tetragonal SnPb₄CGe₄ (space group I4̄m2) by SevenNet-l3i5 (machine-learned potential) => volume 29.7 Å³/atom
hexagonal VSe (space group P6₃/mmc), ε_biax = +2% in the (0001) plane by r2SCAN (remark: not the ground state; doubtful: the average over energy may be far from the value at the Fermi level itself, and can even change the other way) => density of states within about 0.2 eV of the Fermi level 0.095 states/eV per atom
trigonal Sn₃SeTe₂ (space group P3̄m1), under uniaxial strain of +1% in the [0001] direction, other dimensions fixed by r2SCAN => mean distance to the nearest neighbour 3.115 Å, shortest distance from Se to its first shell of neighbours 3.049 Å, longest distance from Se to its first shell of neighbours 3.049 Å
orthorhombic Pt₃Rh₂Al (space group Cmmm), using the Pt₃Cu₂Al cell parameters by HSE06 => theoretical band gap 0.00 eV
monoclinic Na₂LaYS₄ (space group P2/m), using the Na₂LaYSe₄ cell parameters by HSE06 => theoretical band gap 3.57 eV
monoclinic CuAg₂VS₃Se (space group Cm) by PET-OMAD-S (machine-learned potential) => volume 23.4 Å³/atom
Hf3Ta3GeSi2 (space group P-62m) by PBEsol => formation energy -0.58 eV/atom
monoclinic CrV₃P₄ (space group Pm) by PBEsol => formation energy -0.85 eV/atom
rhombohedral AsNi₂GaO₆ (space group R3) by GW (G0W0 from r2SCAN) => theoretical band gap 2.61 eV
rhombohedral Ba₂LaTaO₆ (space group R3̄), uniaxial [11̄00] strain of +0.75% by evGW0@r2SCAN (remark: doubtful: the cells may differ in a second way, such as a distortion that only some of them made, so their differences needn't come from the stated change) => theoretical band gap 5.38 eV
hexagonal BaNiSe₃ (space group P6₃/mmc) by LDA => density of states within about 0.2 eV of the Fermi level 0.764 states/eV per atom
tetragonal Rb₂TiWN₄ (space group I4̄), ε_biax = -1% in the (001) plane by PBEsol => hole mass (harmonic mean over directions) 0.674 m_e, energy relative to the unstrained cell 1.075 meV/atom, mean in-plane stress, positive in tension -0.950 GPa
tetragonal Ca₂PH (space group P4/nmm) by HSE06 => theoretical band gap 1.66 eV
tetragonal CsSrP (space group P4/nmm) by r2SCAN+D4 => theoretical band gap 1.69 eV
cubic Mn₃Sn (space group Pm3̄n) by PET-OMat-S (machine-learned potential) (remark: not the ground state) => volume 15.0 Å³/atom; vs observed: Mn3Sn (P63/mmc): volume = 15.77 Å³/atom (diffraction)
orthorhombic CSe₂ (space group Cmce), pressure: 1.5 GPa by DD-r2SCANH => theoretical smallest direct gap 2.896 eV